Calculated properties

When Ca3LuNP2 [Immm, no. 71] is calculated with HSE06, the calculated bandgap energy is 1.22 eV. We ran HSE06 on Fr4MgP2 [R-3m, no. 166] and found that its calculated bandgap energy is 0.67 eV. When InGa3Sb2As2 [P3m1] is calculated with HSE06, the calculated bandgap energy is 0.00 eV. When KTaO3 [R-3] is calculated with HSE06, the calculated bandgap energy is 6.12 eV. When KTaO3 (Pm-3m) is measured, the band gap is 3.5 eV (powder, diffuse reflectance). We ran TASK on Ta5WSi8 [Amm2, no. 38] and found that its calculated bandgap energy is 0.00 eV. We ran BEEF-vdW on Co3IrGe4 [C2/m, no. 12] and found that its calculated bandgap energy is 0.00 eV. We ran PBEsol+D3(BJ) on Sr5Bi2OTe [P4/mmm] (on the lattice of Sr5Bi2OSe) (remark: doubtful: the result may owe much to the strain of another method's geometry) and found that its calculated bandgap energy is 0.74 eV. When B1 neptunium monosulfide (ε_biax = +1.6% in the (001) plane) is calculated with HSE12s, the calculated bandgap energy is 0.00 eV. When magnesium fluorotitanate (MgTiF6) [Fm-3m, no. 225] is calculated with revPBE0, the calculated bandgap energy is 7.58 eV. When Cs3TaSe4 [I-42m, no. 121] is calculated with HSE06, the calculated bandgap energy is 3.15 eV. When Ca2AuO2Cl [R-3m] (+2% biaxial strain in the (0001) plane, other dimensions held) is calculated with HSE06 (remark: doubtful: the k-points may have missed a band edge, or a crossing of bands), the calculated bandgap energy is 4.13 eV. When In3AlP2As2 [P3m1, no. 156] is calculated with PBEsol, the calculated bandgap energy is 0.36 eV. We ran r²SCAN on Zr3TaGa2 [P-3m1, no. 164] (in the unit cell of Zr3TaSn2) and found that its calculated bandgap energy is 0.00 eV. We ran HSE06 on Al2MoO6 [P-31m, no. 162] and found that its calculated bandgap energy is 2.97 eV. When L10 AuCu [P4/mmm] (-0.8% uniaxial strain along [110]) is calculated with vdW-DF3-opt2, the calculated bandgap energy is 0.00 eV. When Sc4CSeS2 [F222, no. 22] is calculated with PBEsol, the calculated bandgap energy is 0.00 eV. We ran r²SCAN on PbSnCdTe3 [Imm2] and found that its calculated bandgap energy is 0.00 eV. We ran HSE06 on In2Ga2AlSb5 [C2221, no. 20] (ε_biax = +0.5% in the (001) plane) and found that its calculated bandgap energy is 0.67 eV. We ran HSE06 on Cd2SnGeP2Sb2 [C2, no. 5] (in the unit cell of Cd2SnGeP2As2) and found that its calculated bandgap energy is 0.82 eV. When Mo6SnPb [Pm-3, no. 200] (ε_biax = +1.5% in the (001) plane) is calculated with PBEsol, the calculated bandgap energy is 0.00 eV. When Li2Ba2AsBi [P-6m2] (on the lattice of Li2Ba2SbBi) is calculated with PBE0, the calculated bandgap energy is 1.79 eV. We ran HSE06 on Cd2Zn2SeTe3 [P3m1, no. 156] and found that its calculated bandgap energy is 1.05 eV. We ran HSE06 on SrPt2SbGe [P4/nmm] and found that its calculated bandgap energy is 0.00 eV. When CoN [F-43m] (+1% biaxial strain in the (110) plane) is calculated with PBEsol+DMFT, the calculated bandgap energy is 0.00 eV. When NaCaScF6 [P3, no. 143] (in the unit cell of NaCaYF6) is calculated with r2SCAN+rVV10, the calculated bandgap energy is 6.69 eV. We ran HISS on 1T-silicon ditelluride [P-3m1, no. 164] and found that its calculated bandgap energy is 0.00 eV. When Hf4Fe4Cu2Rh2AlIn3 [Fmm2, no. 42] (ε_biax = +0.5% in the (001) plane) is calculated with HSE06, the calculated bandgap energy is 0.00 eV. We ran HSE06 on TaPtSi [Pnma, no. 62] (ε_biax = -0.75% in the (001) plane) and found that its calculated bandgap energy is 0.00 eV. When Li8SnPbO8 [Amm2] (on the lattice of Li8SnGeO8) is calculated with GW (G0W0 from r2SCAN), the calculated bandgap energy is 4.26 eV. We ran mTASK on Ag2ZnSiSSe3 [Cm, no. 8] and found that its calculated bandgap energy is 2.28 eV. We ran r2SCAN+rVV10 on Ti4CdC2As [P-6m2, no. 187] and found that its calculated bandgap energy is 0.00 eV. When lead sulphide (PbS) [Pm-3m, no. 221] (pressurized to 3 GPa) is calculated with HSE06, the calculated bandgap energy is 0.00 eV. As measured, PbS (Fm-3m) at ambient pressure has a band gap of 0.4 eV (bulk).